Simulation summary

| formula | space group | system | theory | atomic volume [A^3/atom] | expt. |
|---|---|---|---|---|---|
| CdHg2Zn2Se5 | R3m, #160 | +2.4% biaxial strain parallel to (0001) | GGA-PBEsol | 26.8 | - |
| GaSc2In2N5 | C2/m, #12 | - | LDA | 11.1 | - |
| TaTi3Mo4 | Pmmm, #47 | - | HSE | 15.8 | - |
| BeZn2CdS4 | P-42m | - | SCAN | 19.3 | - |
| ordered LaMg0.5Cd0.5 | P4/mmm, #123 | - | GGA-PBEsol | 29.3 | - |
| Cu4S3O | I-42m, #121 | - | r2SCAN+D4 | 15.5 | - |
| Au3NbSe2STe | Cm | - | r²SCAN | 27.9 | - |
| LiSrIrH6 | F-43m, #216 | - | LDA | 10.2 | - |
| SnO2 | I-42d, #122 | - | HSE | 23.3 | SnO2 (P42/mnm): volume 11.97 Å³/atom (diffraction) |
| Ga7N3Sb3As | P1, #1 | - | r²SCAN | 18.9 | - |
| Y4ZrScZn6 | C2/m | - | r²SCAN | 21.2 | - |
| Au3Al2GaSe6 | C2/m, #12 | - | PET-OMat-S (machine-learned potential) | 24.1 | - |
| Cu2CdGeTeSSe2 | Cm | - | GGA-PBEsol | 23.0 | - |
| NaLaYAg | P4mm, #99 | - | PET-OMat-S (machine-learned potential) | 30.4 | - |
| HgMg3Te4 | Amm2 | - | CHGNet 0.3.0 (machine-learned potential) | 34.9 | - |
| Ba2PdCu | R3m | - | optPBE-vdW | 37.0 | - |